Pt2Cu3Al2 [R3m] | EAM (force field) (remark: doubtful: it relaxed to a cell whose proportions differ from the given one's by over 8%) | V/N 13.7 Å^3/atom
W, -1.5% strain applied along the [110] axis | HSE06 hybrid DFT | calculated bandgap 0.00 eV [experiment: unstrained W (Im-3m): band gap = 0 eV (a metal, no gap)]
ZnPb4SeTe4 [Imm2] | r2SCAN meta-GGA | conduction-band effective mass 0.57 m0
Co2AgAl4 [R-3m], spins alternating (11-20) planes | DFT (PBEsol) | DOS within ~0.4 eV of EF 0.662 states/eV per atom | maximum spin magnetic moment on a single atom 0.099 μ_B | ΔE vs. the FM-initialized calculation 13.49 meV per Co atom
CoCrS2Br2, sheet, +2% uniaxial strain along a shortest lattice vector, other dimensions held | MACE-MPA-0 (machine-learned potential) | elastic strain energy 2.761 meV per atom | uniaxial membrane stress (negative in compression) 1.677 N/m
Rh10SiGe5 [Pm] | DFT (PBEsol) | V/N 13.7 Å^3/atom
ordered Cd0.75Zn0.25S0.5Te0.5 [R3m], under biaxial strain of -1% in the (0001) plane | HSE06 hybrid DFT | calculated smallest valence-to-conduction band gap at the same k-point 0.908 eV | elastic strain energy 1.658 meV per atom | ⟨σ∥⟩ (tension positive) -0.937 GPa
C4H10O [P1] | rVV10 | mass per unit volume 1.106 g/cm^3 | mean nearest-neighbour distance 1.087 Å